Computed values

Calculations on Pb3IF5 (P21/m) with DFT-PBE yield an E_f of -2.06 eV atom⁻¹.
Calculations on Li5Cr3O8 (P1) with r2SCAN+U yield an energetic preference for ferromagnetism over the lowest-lying alternative ordering of 2 meV per magnetic atom.
With r2SCANh, we obtain for Li4Cu2Se3 (P-3m1) an E_f of -1.01 eV atom⁻¹.
Calculations on Ti2N2ClF (P2_1/m) with r2SCAN+rVV10 yield a bulk elastic modulus of 54 GPa.
With r2SCAN+U, we obtain for Li13Cr5O18 (C2/c) (remark: the magnetic order is undecided) a magnetic moment per atom of 0.19 μB per atom.
With DFT-HSE06, we obtain for RbYTe2 (R-3m) an E_f of -1.61 eV atom⁻¹.
Calculations on V2SiB2 (Cmmm) with DFT-r2SCAN yield a cell volume per atom of 9.6 A^3/atom.
With DFT-PBE, we obtain for LuSF (P63mc) a calculated smallest direct band-gap energy Eg,dir of 3.31 eV.
Calculations on K2MnTe2 (I-42d) with r2SCAN+rVV10 yield a mass density of 3.73 g/cm^3, an energy above the lowest-energy combination of other phases of 55 meV atom⁻¹ and an energy of cohesion of 3.08 eV atom⁻¹.
With DFT-HSE06, we obtain for BiB2O3F3 (R3) a calculated smallest direct band-gap energy Eg,dir of 6.84 eV, a mass density of 5.51 g/cm^3 and an energy above the lowest-energy combination of other phases of 61 meV atom⁻¹.
With r2SCAN+U, we obtain for Sr9FeO10 (R-3m) a calculated E_gap of 2.96 eV.
Calculations on ScPtSi (P-62m) with DFT-r2SCAN yield a cell volume per atom of 16.6 A^3/atom.
With DFT-r2SCAN, we obtain for SrCu2CoOSe2 (C2) an E_f of -1.02 eV atom⁻¹.
With r2SCAN+U, we obtain for LiCrF4 (P3) (remark: the magnetic order is undecided) a magnetic moment per atom of 0.17 μB per atom.
With DFT-r2SCAN, we obtain for Fe7RhN (I-4m2) an energy above the lowest-energy combination of other phases of 33 meV atom⁻¹ and a N(EF) of 0.50 per eV per atom.
With DFT-r2SCAN, we obtain for Chevrel-phase Mo3S4 (spin polarization neglected) an E_f of -0.79 eV atom⁻¹.
With DFT-HSE06, we obtain for NaLi4AuO4 (C2/m) a calculated smallest direct band-gap energy Eg,dir of 3.74 eV.
Calculations on L12 Mn3Ir (Pm-3m) (element: H) with DFT-r2SCAN yield an average H binding energy at interstitial sites of -0.26 eV atom⁻¹, a relative volume change on filling with hydrogen of 3.4 %, a decomposition energy after filling with hydrogen (negative if stable) of 51 meV atom⁻¹, an abs(ΔV) per H atom added of 1.9 Å3 and an avg. E_bind of H inserted into the host of -0.26 eV.
Calculations on trilithium niobate (Pmn2_1) with DFT-r2SCAN yield a shear modulus G of 30.5 GPa and a Young's modulus of elasticity of 79 GPa.
With DFT-HSE06, we obtain for strontium hafnium oxide (Pnma) a calculated smallest direct band-gap energy Eg,dir of 5.86 eV. In experiments on SrHfO3 (Pnma), the band gap is 6.1 eV (film, spectroscopic ellipsometry).
Calculations on Ti2NbH2 (I4/mmm) with r2SCAN+D3 yield an E_f of -0.26 eV atom⁻¹.
With r2SCAN+rVV10, we obtain for LiGaI4 (P21/c) an E_f of -0.84 eV atom⁻¹.
Calculations on antifluorite dirubidium oxide (Fm-3m) with DFT-HSE06 yield a cell volume per atom of 25.9 A^3/atom. In experiments on it, the volume is 25.52 Å³/atom (diffraction).
With DFT-HSE06, we obtain for Rb4I3Br (Pm-3m) a calculated E_gap of 5.01 eV.
With DFT-r2SCAN, we obtain for lead metaborate (Pbcn) a cell volume per atom of 12.5 A^3/atom.
With r2SCAN+U, we obtain for VP2O7 (P1) a magnetic moment per atom of 0.00 μB per atom.
With r2SCAN+rVV10, we obtain for ThUTe (P4mm) a magnetic moment per atom of 0.01 μB per atom.
With DFT-PBE, we obtain for LaGdSc2O6 (Pmc2_1) a maximum magnetic moment on an individual atom of 6.80 μB, a magnetic polarization J of 0.00 T and an energetic preference for ferromagnetism over the lowest-lying alternative ordering of -1 meV per magnetic atom.
With DFT-r2SCAN, we obtain for Sr2Ni2GeN (Immm) an E_f of -0.59 eV atom⁻¹.
Calculations on CsRu(PO4)2 (P-3) with r2SCANh yield a magnetic moment per atom of 0.00 μB per atom.
Calculations on WBO4 (I4_1/amd) with DFT-r2SCAN yield a cell volume per atom of 8.8 A^3/atom.
Calculations on ottemannite (Sn2S3) (Pnma) with DFT-r2SCAN yield a calculated E_gap of 1.02 eV. When it is measured, the band gap is 1.09 eV.